MnB4 (P21/c): calculated and measured properties

### Bulk modulus
| source | value | notes |
|---|---|---|
| vdW-DF-cx | 278 GPa | calculated |
| r2SCAN+D3 | 286 GPa | calculated |
| PBEsol | 290 GPa | calculated |
| HSE06+D3 | 304 GPa | calculated |
| optB86b-vdW | 274 GPa | calculated |
| revPBE+D3 | 293 GPa | calculated |
| r2SCANh | 286 GPa | calculated |
| r2SCAN | 278 GPa | calculated |
| PBE0 | 292 GPa | calculated |
| PBE | 275 GPa | calculated |
| BLYP, Reuss's bound, as under hydrostatic pressure | 234 GPa | calculated |
| LDA | 303 GPa | calculated |
| HSE06 | 289 GPa | calculated |
| BEEF-vdW | 271 GPa | calculated |
| experiment | 254 GPa | monoclinic, Peierls-distorted, synchrotron powder X-ray diffraction in diamond anvil cell |